With MACE-MPA-0 (machine-learned potential), we obtain for AlSn₅Co₆ (space group Cmmm) a volume of 14.6 Å³ per atom.
Calculations on Bi₂ThLi₂ (space group P3̄m1) with SevenNet-0 (machine-learned potential) yield a volume of 28.9 Å³ per atom.
With DFT (PBEsol), we obtain for Nb8Ni3Ru (space group C2/m) a volume of 15.4 Å³ per atom.
With DFT (PBEsol), we obtain for NbZrSiGe (space group Pmmm) (under biaxial strain of +1% in the (100) plane) a volume of 17.1 Å³ per atom.
With vdW-DF2, we obtain for cadmium zirconate (CdZrO₃) (space group Pnma) (pressure: 10 GPa) a volume of 12.9 Å³ per atom.
Calculations on shandite-type In₂Ni₃Se₂ with DFT (PBEsol) yield a volume of 16.6 Å³ per atom.
Calculations on Ga₂MgTe₄ (space group I422) (pressure: 2 GPa) with DFT (PBEsol) yield a volume of 27.0 Å³ per atom.
Calculations on TaTi₂Si₃ (space group Cmmm) with DFT (PBEsol) yield a volume of 14.6 Å³ per atom.
Calculations on ZnBeSiGeAs₄ (space group C2) (C2-ordered) with hybrid DFT (HSE06) yield a volume of 20.7 Å³ per atom.
In experiments on C22H18B2 (P21/c) at ambient pressure, the volume is 9.31 Å³/atom (108 K, diffraction). Calculations on C₂₂H₁₈B₂ (space group P2₁/c) (pressure: 8 GPa) with HSE06+D3 yield a volume of 7.1 Å³ per atom.
With hybrid DFT (HSE06), we obtain for ZnCd₆ (space group R3̄) a volume of 22.0 Å³ per atom.
Calculations on Pt₂TiLaGe₂ (space group P3̄m1) with BEEF-vdW yield a volume of 19.5 Å³ per atom.